Co2Pd2Mn (space group R3m), -1.2% biaxial strain in the (0001) plane by PBEsol (remark: doubtful) → net magnetic moment μ 1.47 μB per atom
Co3GeSi2Zr3 (space group No. 189) by PBE (remark: doubtful) → net magnetic moment μ 0.11 μB per atom
Ni2O5Sr3 (space group No. 71), (100)-plane biaxial strain: -2.4% by vdW-DF2 → net magnetic moment μ 0.08 μB per atom
FeGaO3 (space group No. 155), (11-20)-plane biaxial strain: -2.4% by PBE (remark: not the ground state) → net magnetic moment μ 0.99 μB per atom [expt.: unstrained FeGaO3 (orthorhombic Pc2_1n, Pna21): saturation moment per atom = 0.09 μB (ceramic, 5 K, vibrating sample magnetometry)]
NbO4V (space group No. 65), (001)-plane biaxial strain: +1.5% by PBEsol (remark: not the ground state) → net magnetic moment μ 0.00 μB per atom
CrFKO2 (space group No. 11) by PBE+U → net magnetic moment μ 0.40 μB per atom
manganese diboride (MnB2) (space group No. 191), using the TiB2 cell parameters by r2SCAN → net magnetic moment μ 1.05 μB per atom [expt.: unstrained MnB2 (AlB2 type, P6/mmm): saturation moment per atom = 0.0633 μB]
FeMn5Sn2 (space group No. 38), (010)-plane biaxial strain: -1.2% by PBE → net magnetic moment μ 1.28 μB per atom
Ca2O6RuTi (space group No. 87) by HSE06 → net magnetic moment μ 0.20 μB per atom
Fe2SeTe (space group No. 59), -2.4% strain applied along the [001] axis by PBEsol → net magnetic moment μ 0.75 μB per atom
BaNiO6SrW (space group No. 216), +1.6% strain applied along the [001] axis by r2SCAN → net magnetic moment μ 0.20 μB per atom
Fe3Co2 (space group I4/mmm), +1.5% biaxial strain in the (001) plane by PBE → net magnetic moment μ 2.31 μB per atom